[HSE06+D3] ZrS2 (space group P6_3mc), +2% uniaxial deformation along [11-20] (remark: without LO-TO splitting): maximum zone-center phonon frequency (no LO-TO splitting) = 355 cm⁻¹ [measured: unstrained ZrS2 (1T trigonal (phase I), P-3m1): highest zone-centre phonon = 332.7 cm⁻¹ (powder, Raman scattering)]